First-principles data

Crystal  Space group  Case  Theory  Remark  Calculated energy gap [eV]  lab value
Si5Ge3  P-43m  -2.25% uniaxial strain along [110], other dimensions held  GW (G0W0@PBEsol)  -  0.7  -
zinc-blende InSb  F-43m  -  HSE  -  0.2  band gap 0.18 eV (sphalerite, at Γ)
K2CuSbCl6  Fm-3m  -  HSE03  -  1.4  -
HfSi2N4  Cc  at 4 GPa  HSE06@PBE  -  3.2  -
Ga2Al2PAs3  Amm2  -  GGA-PBEsol  -  1.1  -
HfC  Fm-3m  on the lattice of NbC  SCAN  -  0.0  -
MgSn2O3  P4mm  -  LDA  -  1.4  -
MnCoNi4Al4  P4mm  +3% biaxial strain in the (001) plane  LAK  -  0.0  -
YSc2In3N6  C2/m  -  GGA-PBEsol  doubtful: the k-points may have missed a band edge, or a crossing of bands  0.3  -
VCoSi  F-43m  +3% biaxial strain in the (001) plane, other dimensions held  HSEsol  -  1.4  -
Al8P3As5  R3m  -  LDA  -  1.2  -
SnSi7Ge8  Cm  +1.2% biaxial strain in the (100) plane  HSE06@PBE  -  0.8  -
Ti2V2AlN3  P6_3mc  at 8 GPa  GGA-PBEsol  -  0.0  -
GaB7N8  Imm2  -  B3LYP  -  2.9  -
Ge4SSe3  Pm  +3.6% uniaxial strain along [100], other dimensions held  LDA  -  0.8  GeS0.25Se0.75 (alloy, Pnma): band gap 1.27 eV (nanostructure, diffuse reflectance)
α-tungstia  P4/ncc  -  GGA-PBEsol  -  0.9  WO3 (phase not stated): band gap 2.6 eV (direct)
MoSSe  P-6m2  P-6m2 order with 5% unlike pairs  LAK  -  0.6  MoSSe (Janus 1H monolayer, P3m1): optical gap 1.75 eV (monolayer, 77 K, photoluminescence)
SnGeO4  Cmmm  +2.4% uniaxial strain along [010], other dimensions held  HSE06@PBE  -  2.6  -
MoSeTe  P-6m2  -1.2% biaxial strain in the (0001) plane  HSE03  -  0.8  -
La2CH2  I-4m2  at 2 GPa  r²SCAN  -  0.0  -
ZrSSe  -  atomically thin sheet, +1% biaxial strain in its plane  optB88-vdW  -  0.8  -
LuOs2Si2  I4/mmm  on the lattice of LaOs2Si2  GGA-PBE  -  0.0  -
GeSi2N4  Pm  +3% shear strain between [010] and [100]  HSE06@PBE  -  5.0  -
In2NSb  R-3m  -  revPBE+D3(BJ)  -  0.0  -